| Compound | Space group | Case | experiment | Method | Remark | Result |
|---|---|---|---|---|---|---|
| PbHgTe2 | R3m | sheet, 2 layers | - | PBE+D3(BJ) | doubtful | E_vac − E_VBM 5.09 eV |
| Ti4CN | F222 | - | - | PBE | doubtful: it includes the strain energy of another functional's geometry | E_mix (ref. Ti2N and Ti2C, both I41/amd) -9.248 meV atom⁻¹ |
| ZrTiSn2 | Pmn21 | (100) surface, 8.5 Å film | - | PBEsol | - | average nearest-neighbour interatomic distance 2.805 Å; film thickness t from the outermost nuclear positions 6.772 Å; minimum interatomic distance 2.742 Å |
| TiPdSi2 | Pmn2_1 | V_{Ti}⁰, 32-atom cell, from the pure elements | - | PBEsol | - | formation enthalpy 1.89 eV |
| BaCu2B2O6 | I4/mcm | - | - | PBE | not the ground state | maximum atom-resolved spin moment 0.577 μ_B |
| Ge4S2SeTe | Pm | nanosheet, 1 layer | - | LDA | - | directional harmonic mean hole mass ⟨1/mh*⟩⁻¹ 0.412 m_e |
| bcc Li (110) | - | 12.1 Å film | Li (Im-3m): work function = 2.9 eV | PBE+D3(BJ) | - | E_vac − EF 3.49 eV |
| ordered Ge0.5Si0.5C | R3m | Ge_{C}⁰ (next to 1 Ge and 3 Si), 28-atom cell | - | PBE | - | average outward movement of the atoms coordinating the defect site 0.275 Å; maximum host-atom displacement 0.278 Å |
| SnZnTeSe | R3m | nanosheet, 2 layers | - | LDA | doubtful | E_vac − EF 3.86 eV |
| Ru4Cu3Al3 (100) | C2/m | 7.3 Å film | - | r²SCAN | doubtful: the cells may differ in a second way, such as a distortion that only some of them made, so their differences needn't come from the stated change | E_vac − EF 4.07 eV |
| tetradymite-type Bi2Te2Se | R-3m | sheet, 3 layers | bulk Bi2Te2Se (R-3m): band gap = 0.3 eV | HSEsol | - | computed minimum vertical band gap 0.801 eV |
| NiFe (10-10) | R-3m | 4.3 Å film | - | PBEsol | - | electron spin polarization in an energy window around EF -69.80 %; maximum atom-resolved spin moment 2.824 μ_B |
| GeSb2Se2Te2 | - | V_{Ge}⁰ in a sheet, 28-atom cell | - | rVV10 | doubtful | E_vac − E_VBM 5.82 eV |
| Co2Cu | P-3m1 | - | - | MEAM (force field) | - | bulk modulus B0 193 GPa |
| Ga6N2As3Sb | Cm | - | - | PET-MAD-S 1.6 (machine-learned potential) | - | bulk modulus B0 84 GPa |
| 3R-MoSSe | R3m | sheet, 1 layer | MoSSe (P3m1): optical gap = 1.68 eV (film, 1 layer, photoluminescence) | HSE06 | - | computed energy band gap 2.05 eV |
| L11 NiCu (10-10) | R-3m | 4.3 Å film | - | optB88-vdW | - | average DOS within approximately ±0.2 eV of the Fermi level 1.346 states/eV per atom |
| Hf2SnSiO8 | P-1 | - | - | HSE06@PBE | - | computed energy band gap 4.82 eV |
| InGaN2 | P3m1 | (11-20) surface, 5.0 Å film | - | PBEsol | - | specific surface energy 1.52 J/m2 |
| Ni3In2Sb2 | Cm | Co_{Ni} (next to 3 In, 2 Ni and 3 Sb), 16.7% Co | - | optB86b-vdW | - | average DOS within approximately ±0.4 eV of the Fermi level 0.554 states/eV per atom |
| Zr3CN | R-3 | (0001) surface, 10.5 Å film | - | PBEsol | - | average nearest-neighbour interatomic distance 2.190 Å; film thickness t from the outermost nuclear positions 9.120 Å; minimum interatomic distance 2.090 Å |
| ordered Si1.5Ge0.5C (110) | C222_1 | 4.5 Å film | - | HSE03 | doubtful: the step to a band edge, which was taken from another method's bands, may not hold here | E_vac − E_VBM 4.31 eV |
| Sr2VReO6 | Fm-3m | N_{O}, 16.7% N | - | r²SCAN | - | average DOS within approximately ±0.4 eV of the Fermi level 0.356 states/eV per atom |
| Si2CGe | P3m1 | B_{C} (site 2 of 2), 12.5% B | - | PBE | - | unit cell dimension a 3.491 Å; c 11.95 Å; average bond length at the dopant site (4 nearest neighbors) 2.062 Å; ΔV/V (per-atom volumes) 1.034 % |